| Crystal | Symmetry | System | Theory | Volume [Å³/atom] | expt. |
|---|---|---|---|---|---|
| orthorhombic CeNiSn | Pnma, No. 62 | relaxed from Pnma | PET-OMat-S (machine-learned potential) | 21.4 | volume 21.77 Å³/atom (diffraction) |
| monoclinic ordered Hf<sub>0.5</sub>Zr<sub>0.5</sub>O<sub>2</sub> | P2<sub>1</sub>/m, No. 11 | (001) plane strained biaxially by -0.8% | PET-OMat-S+D3(BJ) (machine-learned potential) | 11.1 | - |